## Te (space group P3121), +3.6% shear strain between [11-20] and [1-100]
hybrid DFT (HSE06) results
computed band-gap energy: 0.93 eV
measured: unstrained Te (P3221): band gap = 0.33 eV

## HgPb3S4 (space group P4/mmm)
MS-B86bl results
formation energy from the elements: -0.26 eV atom⁻¹

## PtNiGe4 (space group P2_12_12)
rMS-RPBEl results
formation energy from the elements: -0.29 eV atom⁻¹

## BiAg2Pd3 (space group Cmmm)
DFT (r2SCAN) results
calculated density: 11.86 g/cm3
average distance from each atom to its closest neighbor: 2.818 Å
unit cell dimension a: 4.247 Å
lattice parameter b: 12.59 Å
c-axis lattice parameter: 3.897 Å
mean distance between the bismuth site and the 12 closest atoms: 2.934 Å